[r2SCAN] orthorhombic Zr3Ni4Si3Ge (space group Imm2): longest distance from Ge to its first shell of neighbours = 2.832 Å
[PBEsol] tetragonal Sc5SiTe4 (space group I4/m): density of states within about 0.2 eV of the Fermi level = 0.594 states/eV per atom
[PBEsol] Hg6Cu (space group R-3m) (remark: doubtful: it relaxed to a cell whose proportions differ from the given one's by over 8%): shear modulus (Hill average) = 6.65 GPa, Young's modulus (Hill average) = 19.53 GPa, Poisson's ratio (Hill average) = 0.470
[PBEsol+DMFT] orthorhombic La4CoBiSb (space group Amm2), +1.5% uniaxial strain along [100]: calculated band gap = 0.00 eV
[r2SCAN] tetragonal HgAl2O4 (space group P-42m): bulk modulus = 112 GPa
[MACE-MPA-0 (machine-learned potential)] NbTiN (space group P4/nmm): energy of formation = -0.85 eV per atom
[MVS] orthorhombic TiTaRe3 (space group Fmm2), at 20 GPa: density of states within about 0.2 eV of the Fermi level = 0.492 states/eV per atom
[SG4] ZrPd5In (space group P4/mmm) (remark: without LO-TO splitting): top optical phonon = 216 cm⁻¹
[PBEsol] trigonal Pb4Cd2Se5Te (space group P-3m1): lowest optical phonon at the zone centre (negative if imaginary) = 29.30 cm⁻¹
[PET-OMat-S (machine-learned potential)] hexagonal Zr3Ir2PdAl3 (space group P-62m) (remark: without LO-TO splitting): top optical phonon = 308 cm⁻¹
[r2SCAN] monoclinic CsCr5Se8 (space group C2/m), at 0.5 GPa: volume = 22.2 Å³ per atom
[HSE06] Ag2GeSSe2 (space group Cmc21), +1.2% biaxial strain in the (001) plane: longest distance from Ag to its first shell of neighbours = 2.764 Å, strain normal to the (001) plane = -1.035 %
[PBEsol] cubic HfTiCl6 (space group Fm-3m): elastic constant C44 = 14.40 GPa, largest spin moment on one atom = 1.169 μB, Poisson's ratio (Hill average) = 0.264, longitudinal speed of sound in a polycrystal = 5.007 km/s, transverse speed of sound in a polycrystal = 2.837 km/s, elastic Debye temperature = 306.0 K
[r2SCAN] monoclinic AgInSe2 (space group Pm), Pm order with 67% unlike pairs (remark: doubtful: it includes the strain energy of another functional's geometry): energy relative to the R3m order = -70.04 meV/atom
[rSCAN] orthorhombic Ti3VN4 (space group Cmmm): density of states within about 0.2 eV of the Fermi level = 0.479 states/eV per atom
[PBEsol] orthorhombic HfNb2P (space group Cmcm), +4.5% biaxial strain in the (001) plane: volume = 17.9 Å³ per atom
[PBEsol] Sr2MnNbO6 (space group Fm-3m), started as Fm-3m (remark: doubtful): energy of formation = -2.78 eV per atom
[r2SCAN] rhombohedral Pb3Zn2STe4 (space group R3m), at 1.5 GPa: lattice constant a = 4.273 Å, lattice constant c = 54.80 Å, density = 7.445 g/cm³, mean distance to the nearest neighbour = 2.852 Å, shortest distance from Zn to its first shell of neighbours = 2.659 Å, longest distance from Zn to its first shell of neighbours = 3.239 Å
[SCAN] tetragonal ZrNbSi2Bi2 (space group P4mm), +2.4% uniaxial strain along [001]: density of states within about 0.2 eV of the Fermi level = 0.302 states/eV per atom
[SevenNet-l3i5 (machine-learned potential)] rhombohedral Sr4CaTe5 (space group R-3m) (remark: without LO-TO splitting): top optical phonon = 171 cm⁻¹
[r2SCAN] monoclinic Sn2Hg3Se2Te3 (space group C2/m): lattice constant a = 14.15 Å, lattice constant b = 4.281 Å, lattice constant c = 10.42 Å, density = 8.255 g/cm³, mean distance to the nearest neighbour = 2.941 Å, β of the conventional cell = 118.4 °
[LDA] monoclinic ZrSnSSe3 (space group Cm), +0.8% biaxial strain in the (100) plane: density of states within about 0.2 eV of the Fermi level = 0.257 states/eV per atom
[CHGNet 0.3.0 (machine-learned potential)] tetragonal In5CN4 (space group I4/m), +0.75% biaxial strain in the (110) plane: volume = 13.8 Å³ per atom
[PBEsol] Ti2GaC (space group R3m): elastic Debye temperature = 622.4 K
[SCAN+rVV10] TaBAsO (space group P4/nmm): energy of formation = -0.25 eV per atom
[r2SCAN] tetragonal MnPt7 (space group I4/mmm), +1.5% uniaxial strain along [001]: density of states within about 0.4 eV of the Fermi level = 1.041 states/eV per atom, largest spin moment on one atom = 4.145 μB
[PBEsol] tetragonal Sc4TaCd5 (space group P4/mmm): bulk modulus = 85 GPa
[TM] orthorhombic BiSb3S3Te3 (space group Imm2), at 2 GPa: density of states within about 0.2 eV of the Fermi level = 0.519 states/eV per atom
[LDA] rhombohedral TiGaF6 (space group R-3): density of states within about 0.2 eV of the Fermi level = 0.925 states/eV per atom, spin polarisation near the Fermi level = 99.99 %, largest spin moment on one atom = 0.792 μB
[LDA] WVSTe3 (space group P3m1) (remark: doubtful: it includes the strain energy of another functional's geometry): energy of formation = -0.36 eV per atom
[rev-vdW-DF2] cubic Ti (space group Pm-3n): volume = 17.0 Å³ per atom [observed: Ti (P63/mmc): volume = 17.64 Å³/atom (diffraction)]
[r2SCAN] rhombohedral Cr4Co8Sn3Si (space group R-3m): calculated band gap = 0.00 eV